DFT results

formula	symmetry	system	theory	remark	result	expt.
Hf5Ga2C3	R-3m	at 8 GPa	r2SCAN+SOC	-	density of states within about 0.2 eV of the Fermi level 0.216 states/eV per atom	-
MgTiRuIr	F-43m	-2% biaxial strain in the (111) plane	PBEsol+DMFT	-	computed band gap 0.00 eV	-
FeAl	Pm-3m	-	DFT-r2SCAN	-	density of states within about 0.2 eV of the Fermi level 1.060 states/eV per atom; mean Fermi velocity 3.056 10⁵ m/s; spin polarisation near the Fermi level -82.54 %; largest spin moment on one atom 0.893 μB	ordered moment 0 μB (for Fe)
Pb4GeSe3Te2	R3m	-	DFT-HSE06	without LO-TO splitting	highest zone-center phonon frequency 156 cm⁻¹	-
Zn2LaSi2	P4/mmm	-	LAK	-	formation energy -0.37 eV per atom	-
Mg2CdZnO4	P4mm	-3% biaxial strain in the (001) plane	revTPSS	-	computed smallest direct gap 1.545 eV	-
GeZr2S3Se3	P3m1	-0.75% biaxial strain in the (10-10) plane	r2SCAN+rVV10	-	energy relative to the unstrained cell 0.696 meV/atom; mean in-plane stress, positive in tension -0.651 GPa	-
MgBiSbF8	Cm	-	DFT (LDA)	-	volume 13.6 Å³ per atom	-